In experiments on SnO2 (P42/mnm), the volume is 11.92 Å³/atom (diffraction). With DFT (r2SCAN), we obtain for columbite-type tin dioxide a volume of 11.9 Å³ per atom.

Calculations on strontium arsenate (R-3c) (ISPIN = 1) with DFT (r2SCAN) yield a volume of 13.9 Å³ per atom.

Calculations on InBa3N (C2/m) with DFT (r2SCAN) yield a volume of 36.3 Å³ per atom.

With DFT (r2SCAN), we obtain for Cu5Mg (R32) a volume of 12.4 Å³ per atom.

With DFT (r2SCAN), we obtain for Cd2HgGd (Cmcm) a volume of 23.6 Å³ per atom.

With r²SCAN+rVV10, we obtain for InBi3Te6 (Cm) a volume of 34.1 Å³ per atom.

Calculations on lanthanum orthoantimonate (P21/c) with r²SCAN+rVV10 yield a volume of 13.6 Å³ per atom.

With DFT (r2SCAN), we obtain for Ga5Ni3Ce2 (Ibam) a volume of 17.2 Å³ per atom.

Experiment gives Cu2MgSiS4 (Pmn21) a volume of 18.83 Å³/atom (293 K, diffraction). With hybrid DFT (HSE06), we obtain for Cu2MgSiS4 (I-42m) a volume of 18.9 Å³ per atom.

Calculations on ordered ZnTe0.25Se0.75 (R3m) with r²SCAN+rVV10 yield a volume of 23.8 Å³ per atom.

As measured, SnHfCo2 (Fm-3m) has a volume of 15.03 Å³/atom (diffraction). With DFT (r2SCAN), we obtain for Heusler SnHfCo2 a volume of 15.1 Å³ per atom.

With r²SCAN+rVV10, we obtain for PbTm2Se4 (I-42d) a volume of 24.2 Å³ per atom.

As measured, ZrB2 (P6/mmm) has a volume of 10.18 Å³/atom (diffraction). With DFT (r2SCAN), we obtain for AlB2-type zirconium diboride a volume of 10.3 Å³ per atom.

With DFT (r2SCAN), we obtain for Ag2GaAlO4 (P2/c) a volume of 11.5 Å³ per atom.

Calculations on ScNi3 (Pm-3m) with DFT (r2SCAN) yield a volume of 12.4 Å³ per atom.

With PBE0, we obtain for Sc7AgB24O48 (C2) a volume of 11.6 Å³ per atom.

With DFT (r2SCAN), we obtain for Al4CoFe3 (I4/mmm) a volume of 12.2 Å³ per atom.

With hybrid DFT (HSE06), we obtain for Bi3ScO6 (R-3) a volume of 16.2 Å³ per atom.

Calculations on BiLa3O7 (Cmcm) with DFT (r2SCAN) yield a volume of 15.7 Å³ per atom.

As measured, FeB2 (P6/mmm) has a volume of 8.12 Å³/atom (diffraction). With DFT (PBEsol), we obtain for iron diboride (Pnma) a volume of 7.0 Å³ per atom.

With DFT (r2SCAN), we obtain for VTa11N12 (R32) a volume of 10.6 Å³ per atom.

Calculations on TiPb3O5 (P21) with hybrid DFT (HSE06) yield a volume of 18.9 Å³ per atom.

Calculations on GaNbSi (Cmcm) with r²SCAN+rVV10 yield a volume of 15.3 Å³ per atom.

Calculations on Ga6V18C12O (P-62m) (ISPIN = 1) with DFT (r2SCAN) yield a volume of 10.8 Å³ per atom.